Simulation summary

r2SCAN+U gives Sr2LuWO6 [C2/m] a largest site-resolved magnetic moment of 0.42 μ_B, a spontaneous magnetization of 0.00 T and a magnetic energy difference ΔE = E_other − EFM (lowest-energy other order) of -16 meV per magnetic atom.
r²SCAN gives B1 Co1 Fe1 [P4/mbm] an E_form of -0.21 eV/atom.
r²SCAN predicts that BaSrYRuO6 [F-43m] has an average volume per atom of 14.2 Å^3/atom.
As measured, K2PtBr6 (Fm-3m) has a formation enthalpy of -1.198 eV/atom (single crystal, 298 K). r2SCAN+rVV10 gives cubic K2PtBr6 [Fm-3m] an E_form of -1.14 eV/atom.
In experiments on Tb2MgS4 (MnY2S4 type), the density is 5.15 g/cm³ (X-ray). r²SCAN predicts that Tb2MgS4 [Cmc21] has a D_calc of 5.13 g cm⁻³ and an energy relative to the most stable decomposition products of 16 meV/atom.
Experimentally, MgSO4 (orthorhombic) has a formation enthalpy of -1284.9 kJ/mol (298 K). r²SCAN gives MgSO4 [P3121] an E_form of -2.07 eV/atom.
r²SCAN gives C2 Cu1 Li1 N2 [P31m] a net magnetization of 0.00 μ_B/atom.
PBE predicts that B2 Ti1 W1 [Amm2] has a modulus of elasticity in shear of 226 GPa and a modulus of elasticity of 534 GPa.
r2SCAN+U predicts that Cs3 F12 Na2 Ni2 [Cm] has a D_calc of 4.01 g cm⁻³ and an energy relative to the most stable decomposition products of 45 meV/atom.
PBE gives Na2 Pd1 Te1 [P63/mmc] an average volume per atom of 24.2 Å^3/atom.
PBE gives Au1 Eu1 Pt1 [Pnma] an E_form of -0.77 eV/atom.
a search for the first decomposition (r2SCAN), in part estimated by learned potentials predicts that Co5 O12 P3 [C2] has a mass loss as O2 in the first decomposition step of 11.0 %.
r²SCAN predicts that CaCdC [F-43m] has a net magnetization of 0.00 μ_B/atom.
PBE predicts that B1 Eu2 O4 Rb1 [C2/c] has a net magnetization of 1.75 μ_B/atom.
r²SCAN gives VCO3 [R-3c] an average volume per atom of 9.7 Å^3/atom.
r2SCAN+U gives Fe2 Li1 O8 P2 [Cm] a D_calc of 3.78 g cm⁻³.
r2SCAN+rVV10 gives Cl4 Mo3 Se4 [P3m1] a D_calc of 5.17 g cm⁻³, an energy relative to the most stable decomposition products of -12 meV/atom and a crystal binding energy relative to isolated atoms of 4.07 eV/atom.
As measured, BaAg2GeS4 (I-42m) has a volume of 23.36 Å³/atom (diffraction). PBEsol, at 300 K with vibrations gives BaAg2GeS4 [I-42m] a vibrationally corrected PBEsol equilibrium volume at 300 K of 23.04 Å^3/atom.
PBE gives Ag2 La1 Sn1 [Fm-3m] a bulk modulus B0 of 66 GPa.
r²SCAN gives Cu1 S3 Ti1 Tl1 [Pnma] an average volume per atom of 21.3 Å^3/atom.
PBEsol+DMFT at 600 K with J = 0.28 eV and a fixed double counting predicts that Na1 Se3 Ti2 [P-3m1] (j: 0.28, double counting: fixed, kelvin: 600) has a magnetic-ion contribution to the states at the poorer edge of the DMFT gap (0 if there is no gap or a wide band sets it) of 0.0 %.
r²SCAN gives Lu1 O8 Ta2 Tl1 [P2] an average volume per atom of 12.6 Å^3/atom.
HSE06+D3 predicts that SiS2 [I4122] has a net magnetization of 0.00 μ_B/atom.
evGW0 from r2SCAN predicts that CuAu-I GaAlAs2 has an Eg^dir (evGW₀) of 2.19 eV.